Computed values

compound; space group; measured; theory; atomic volume [Å³/atom]
Zr2LaLiN4; Cmcm; -; r2SCAN; 13
Zn6PdRh; P4/mmm; -; r2SCAN; 14
NpBi2Cs2S6; C2/m; -; r2SCAN+rVV10; 32
Sn4Cu2Ba3; C2/m; -; r2SCAN; 32
Ga7AgCa2; P-4m2; -; r2SCAN; 20
Pu2HBr3; C2/m; -; r2SCAN+U; 28
Sr8In2Al; Immm; -; r2SCAN; 40
CoAm2S2O14Te2; P-1; -; r2SCAN+U; 14
Mg6Ga2Al; C2/m; -; r2SCAN; 20
CaAgRbCl4; P21/m; -; r2SCAN+rVV10; 28
ZrTiRh2; Cmcm; -; r2SCAN; 16
AuRhY3; P21/c; -; r2SCAN; 25
PaCuRbTe4; P21/m; -; r2SCAN+rVV10; 32
Cu6Sr2Sb5; I4/mmm; -; r2SCAN; 22
YCoPd2Ga4; R-3m; -; r2SCAN; 16
YAg2Te3; C2/m; -; r2SCAN+rVV10; 29
Cu2PdSe3; C2/m; -; r2SCAN; 19
Ba5Ti2As6; Pbam; -; r2SCAN+rVV10; 32
AuSeO4; P-1; -; r2SCAN+rVV10; 15
Tl2PbTe2O6; R-3m; -; r2SCAN+rVV10; 20
CoLa2B10; Pbam; -; r2SCAN; 10
Co5WMg2B2; P4/mbm; -; r2SCAN; 11
W8Zr3Hf; R3m; -; r2SCAN; 18
AgSbS2; P2/c; AgSbS2 (C2/c): volume 23.17 Å³/atom (diffraction); r2SCAN; 22